{"compound": "PtCu3", "space_group": "P-6m2", "method": "DFT (PBEsol)", "remark": "doubtful", "phonon-limited basal-plane resistivity at 300 K [uOhm cm]": 2.920, "phonon resistivity ρph parallel to c at T = 300 K [uOhm cm]": 4.029, "dimensionless electron–phonon coupling λel-ph": 0.157, "electron mean free path at 300 K [nm]": 25.97, "experiment": "PtCu3 (Fm-3m): resistivity = 1.8 μΩ cm (298 K, disordered, phonon part only); PtCu3 (disordered fcc (A1), Fm-3m): resistivity = 1.8 μΩ cm (298 K, phonon part only, residual resistivity subtracted)"}
{"compound": "rock salt PbSe", "space_group": "Fm-3m", "method": "GFN1-xTB (tight binding)", "average volume per atom [A^3/atom]": 26.0, "experiment": "volume = 28.67 Å³/atom (298 K, diffraction)"}
{"compound": "trigonal Pb2HgTe3", "space_group": "P-3m1", "method": "DFT (PBEsol)", "stiffness matrix element C11 [GPa]": 59.15, "stiffness matrix element C12 [GPa]": 46.23, "stiffness matrix element C13 [GPa]": 40.02, "stiffness matrix element C33 [GPa]": 60.64, "stiffness matrix element C44 [GPa]": 3.92}
{"compound": "cubic CsAu", "space_group": "Pm-3m", "system": "-2.4% equibiaxial strain in (110)", "method": "SevenNet-0 (machine-learned potential)", "average volume per atom [A^3/atom]": 40.7, "experiment": "unstrained CsAu (Pm-3m): volume = 38.60 Å³/atom (293 K, diffraction)"}
{"compound": "NiSi2", "space_group": "Fm-3m", "system": "+1.5% shear strain between [001] and [110]", "method": "DFT (PBEsol)", "room-temperature resistivity [uOhm cm]": 11.2, "experiment": "unstrained NiSi2 (Fm-3m): resistivity = 50 μΩ cm (approximate)"}
{"compound": "LiPd2Pb", "space_group": "Fm-3m", "method": "DFT (PBEsol)", "density of states N(E) averaged over approximately EF ± 0.2 eV [states/eV per atom]": 0.424, "average vF [10⁵ m/s]": 7.929, "stiffness matrix element C11 [GPa]": 104.8, "stiffness matrix element C12 [GPa]": 111.7, "stiffness matrix element C44 [GPa]": 44.55}
{"compound": "ZnSiN2", "space_group": "P3m1", "system": "+1% biaxial strain in the (10-10) plane", "method": "PBE+D3(BJ)", "elastic strain energy [meV atom⁻¹]": 2.421, "average in-plane stress (σxx + σyy)/2 (tensile > 0) [GPa]": 3.573}
{"compound": "tetragonal ordered K2Se0.5S0.5", "space_group": "P4/mmm", "method": "HSEsol", "calculated energy band gap [eV]": 3.14}
{"compound": "wurtzite ZnS", "space_group": "P63mc", "system": "+3% biaxial strain in the (0001) plane", "method": "PBEsol+D3(BJ)", "mh* (harmonic average over directions) [m_e]": 0.377, "elastic strain energy [meV atom⁻¹]": 16.17, "average in-plane stress (σxx + σyy)/2 (tensile > 0) [GPa]": 4.495, "experiment": "unstrained ZnS (P63mc): hole mass = 1.4 m_e (along c, top)"}
{"compound": "trigonal In2AlN3", "space_group": "P-3m1", "method": "WC", "calculated minimum direct energy gap [eV]": 1.160}
{"compound": "tetragonal TiW2", "space_group": "I4/mmm", "method": "DFT (PBE)", "average volume per atom [A^3/atom]": 16.0}
{"compound": "Si2GeSn", "space_group": "Pmm2", "method": "DFT-LDA", "calculated energy band gap [eV]": 0.00}
{"compound": "cubic SrF2", "space_group": "Fm-3m", "system": "under an applied pressure of 5 GPa", "method": "SCAN", "remark": "doubtful", "mh* (harmonic average over directions) [m_e]": 2.138}
{"compound": "cubic NaIn", "space_group": "Fd-3m", "system": "+2.4% equibiaxial strain in (001)", "method": "DFT (PBEsol)", "remark": "without LO-TO splitting", "top zone-centre optical mode [cm^-1]": 170}
{"compound": "Ti2AlN MAX phase", "system": "-2% equibiaxial strain in (0001)", "method": "DFT (PBEsol)", "remark": "doubtful", "room-temperature resistivity [uOhm cm]": 16.4, "experiment": "unstrained Ti2AlN (MAX phase, P63/mmc): resistivity = 35.002 μΩ cm (polycrystal, conductivity of a pellet)"}
{"compound": "tetragonal ordered Mg0.5Zn0.5O", "space_group": "P4/mmm", "system": "under biaxial strain of +2.4% in the (110) plane, other dimensions fixed", "method": "r2SCAN meta-GGA", "elastic strain energy [meV atom⁻¹]": 12.67, "average in-plane stress (σxx + σyy)/2 (tensile > 0) [GPa]": 8.435}
{"compound": "rock salt CaO", "space_group": "Fm-3m", "method": "PBE+D3", "average volume per atom [A^3/atom]": 14.0, "experiment": "volume = 13.92 Å³/atom (298 K, diffraction)"}
{"compound": "B2AsSb", "space_group": "R3m", "system": "+1.5% uniaxial strain along [0001]", "method": "DFT (PBEsol)", "stiffness matrix element C13 [GPa]": 32.34, "stiffness matrix element C33 [GPa]": 271.9, "stiffness matrix element C44 [GPa]": 88.89, "elastic strain energy [meV atom⁻¹]": 2.992, "uniaxial stress (tension positive) [GPa]": 4.047, "ν (Hill average)": 0.158}
{"compound": "alpha-W", "method": "DFT-LDA", "average volume per atom [A^3/atom]": 15.4, "experiment": "volume = 15.85 Å³/atom (diffraction)"}
{"compound": "cubic YPtSb", "space_group": "F-43m", "method": "r2SCAN meta-GGA", "calculated energy band gap [eV]": 0.65, "experiment": "band gap = 0.16 eV (high-temperature resistivity)"}
{"compound": "tiemannite (HgSe)", "method": "PET-OMAD-S (machine-learned potential)", "average volume per atom [A^3/atom]": 28.8, "experiment": "volume = 28.07 Å³/atom (diffraction)"}
{"compound": "hexagonal ZrWGe2", "space_group": "P-6m2", "method": "PET-OMat-S (machine-learned potential)", "lowest zone-center optical phonon frequency (negative if imaginary) [cm^-1]": 122.2}
{"compound": "monoclinic Ga2AlP2N", "space_group": "Cm", "method": "vdW-DF", "remark": "doubtful", "mh* (harmonic average over directions) [m_e]": 0.529}
{"compound": "cubic Be2C", "space_group": "Fm-3m", "system": "ε_[111] = +0.8%, uniaxial", "method": "DFT (PBEsol)", "arithmetic mean of the Voigt and Reuss shear moduli [GPa]": 234.9, "aggregate Young's modulus Y (VRH) [GPa]": 508.3, "elastic strain energy [meV atom⁻¹]": 0.440, "uniaxial stress (tension positive) [GPa]": 3.666, "ν (Hill average)": 0.082, "experiment": "unstrained Be2C (CaF2 type, Fm-3m): Young's modulus = 314.4 GPa; unstrained Be2C (Fm-3m): Poisson's ratio = 0.1"}